First-principles data

When Ti₂WGe₂Si₄ in C222, No. 21 is calculated with BEEF-vdW, the formation energy per atom is -0.36 eV per atom.
We ran optB88-vdW on TiAl in Pmma and found that its mean atomic volume is 16.1 A^3/atom.
When NbAlCo₄ in F4̄3m, No. 216 is calculated with r2SCAN (remark: without LO-TO splitting), the ω_max(Γ) is 399 cm^-1.
We ran PBEsol on Li2CdSnS4 in I-42m (+1.5% biaxial strain in the (001) plane) and found that its strain energy Es is 1.616 meV atom⁻¹ and its average in-plane stress (tensile positive) is 0.766 GPa.
We ran r²SCAN+rVV10 on Fe₂Co in P3̄m1, No. 164 (biaxial ε∥ = -1.5%, (0001) plane) and found that its density of states N(E) averaged over approximately EF ± 0.2 eV is 0.313 states/eV per atom, its spin polarisation in the vicinity of the Fermi level is -20.47 % and its maximum spin magnetic moment on a single atom is 2.938 μ_B.
We ran PET-OMat-S (machine-learned potential) on Ti3Ta2NbFe3Ru3 in Cmm2 (remark: without LO-TO splitting) and found that its ω_max(Γ) is 299 cm^-1.
We ran r2SCAN on CsRb₂Na₃P₂ in R3̄m, No. 166 and found that its me* is 0.17 m₀.
When Pt₈Cu in I4/mmm, No. 139 is calculated with HSE06, the density of states N(E) averaged over approximately EF ± 0.2 eV is 0.689 states/eV per atom.
We ran MS0 on Ba₂Sr₃Pd in Immm, No. 71 (under biaxial strain of -2.4% in the (001) plane, other dimensions fixed) and found that its density of states N(E) averaged over approximately EF ± 0.2 eV is 0.868 states/eV per atom, its strain energy Es is 7.537 meV atom⁻¹ and its average in-plane stress (tensile positive) is -0.927 GPa.
We ran r2SCAN on Pb2SnSSe2 in P-3m1 (+2% biaxial strain in the (10-10) plane, other dimensions held) and found that its strain energy Es is 8.371 meV atom⁻¹ and its average in-plane stress (tensile positive) is 2.303 GPa.
We ran r2SCAN on MgBeO₂ in Pmc2₁, No. 26 and found that its density is 2.969 g/cc, its mean nearest-neighbour distance is 1.730 Å, its average distance from Be to its 4 nearest neighbors is 1.689 Å and its average distance from Mg to its 4 nearest neighbors is 1.951 Å.
When LaAs2O4I in P4/mmm is calculated with HSE06 (remark: doubtful: it includes the strain energy of another functional's geometry), the formation energy per atom is -1.58 eV per atom.
We ran WC on Ag5Al in P4/mmm (at 3 GPa) and found that its mean atomic volume is 16.0 A^3/atom.
When NiPbF6 in R-3 is calculated with r²SCAN0, the calculated electronic band gap is 4.64 eV.
When LaAuS2 in P21/m (+2.4% uniaxial strain along [100]) is calculated with PBEsol, the mean atomic volume is 30.6 A^3/atom.
When AgHg2LuSe2S2 in Cm is calculated with r²SCAN+SOC, the calculated smallest valence-to-conduction band gap at the same k-point is 0.507 eV.
When KNi₂Se₂ in I4/mmm, No. 139 (under 4 GPa) is calculated with PBEsol, the density of states N(E) averaged over approximately EF ± 0.2 eV is 0.993 states/eV per atom, the intraband plasma frequency ωp (isotropic average) is 3.500 eV, the intraband plasma energy for polarisation parallel to the basal plane is 3.855 eV, the free-carrier plasma energy in the c direction is 2.652 eV, the mean ρ0 × λ over crystal directions is 12.58 10⁻¹⁶ Ω m² and the resistivity–mean free path product in the basal plane is 9.944 10⁻¹⁶ Ω m².
When KRbCdZn2Se4 in Cm (on the lattice of KRbMgZn2Se4) is calculated with PBEsol, the lowest zone-center optical phonon frequency (negative if imaginary) is 38.39 cm^-1, the mean electronic dielectric constant ε∞ is 5.924 and the long-wavelength index of refraction (isotropic average) is 2.434.
When zircon-type ScPO₄ is calculated with PET-MAD-S 1.6 (machine-learned potential), the mean atomic volume is 10.5 A^3/atom. Measurements on it find a volume of 10.43 Å³/atom (diffraction).
When Sc₃Ir₃Co₃AlIn₂ in Imm2, No. 44 is calculated with PET-OMat-S (machine-learned potential), the formation energy per atom is -0.55 eV per atom.
We ran MACE-MPA-0 (machine-learned potential) on Sn₃Si₂ in I4₁/amd, No. 141 and found that its shear modulus (VRH average) is 17.42 GPa, its VRH Young's modulus is 47.27 GPa, its single-crystal elastic constant C11 is 72.63 GPa, its single-crystal elastic constant C12 is 37.14 GPa, its single-crystal elastic constant C13 is 48.95 GPa and its single-crystal elastic constant C33 is 84.77 GPa.
When Fe₂NiRu₅ in I4/mmm, No. 139 is calculated with r2SCAN, the formation energy per atom is 0.32 eV per atom.
When ZrTiC in C2/m, No. 12 is calculated with r2SCAN, the electron-phonon coupling strength λ is 0.398 and the electron mean free path (EMFP) at room temperature is 4.449 nm.
We ran r2SCAN on Cd2HgSTe2 in Imm2 and found that its formation energy per atom is -0.46 eV per atom.
When CuZnGe in F4̄3m, No. 216 (in the AuZnGe lattice) is calculated with r2SCAN, the electrical resistivity at 300 K is 18.7 uOhm cm.
When Rb₂InBiI₆ in R3̄, No. 148 is calculated with revM06, the calculated smallest valence-to-conduction band gap at the same k-point is 2.866 eV.
When NbCoSi in F4̄3m, No. 216 (in the VCoSi lattice) is calculated with DD-RSH-CAM, the calculated electronic band gap is 1.21 eV.
When Cu₂Ag₂Al in I4/mmm, No. 139 is calculated with HSE06, the mean atomic volume is 14.8 A^3/atom.
When Au₃NbSe₄ in P4̄3m, No. 215 is calculated with HSE06, the calculated smallest valence-to-conduction band gap at the same k-point is 1.947 eV, the directionally averaged hole effective mass (harmonic mean) is 0.434 m₀, the shear modulus (VRH average) is 17.78 GPa, the VRH Young's modulus is 45.09 GPa, the single-crystal elastic constant C11 is 65.75 GPa and the single-crystal elastic constant C12 is 15.72 GPa.
We ran r2SCAN on Mo₃Pt₂Cu₃ in P4̄m2, No. 115 and found that its unit cell dimension a is 3.888 Å, its unit-cell parameter c is 7.454 Å, its density is 12.80 g/cc and its mean nearest-neighbour distance is 2.680 Å.
When SrS₂ in I4/mcm, No. 140 is calculated with PBEsol, the calculated smallest valence-to-conduction band gap at the same k-point is 1.830 eV.
We ran DD-PBE0 on BaSn₂O₃ in C2/c, No. 15 and found that its calculated electronic band gap is 2.07 eV.